First-principles data

formula & space group & case & theory & atomic volume [Å^3/atom] & experimental value \\
\hline
BST50 & R3m & +1% biaxial strain in the (0001) plane & PET-OMAD-S (machine-learned potential) & 12.5 & - \\
Cu3Sc2AlO6 & C2/m & - & SevenNet-0 (machine-learned potential) & 12.1 & - \\
Mg2ZnO3 & P3m1 & P3m1 order with 33% unlike pairs & DFT-LDA & 11.5 & - \\
BaSrF4 & P4/nmm & +0.5% biaxial strain in the (001) plane & GGA-PBEsol & 17.7 & - \\
B2NP & P-6m2 & - & DFT-LDA & 12.6 & - \\
TiSnS3Se & P3m1 & - & PBE+D3(BJ) & 21.1 & - \\
In2Ga2AlAs5 & Imm2 & +3.6% biaxial strain in the (001) plane & GGA-PBEsol & 25.7 & - \\
Mo & Im-3m & - & GGA-PBEsol & 15.4 & volume = 15.59 Å³/atom (diffraction) \\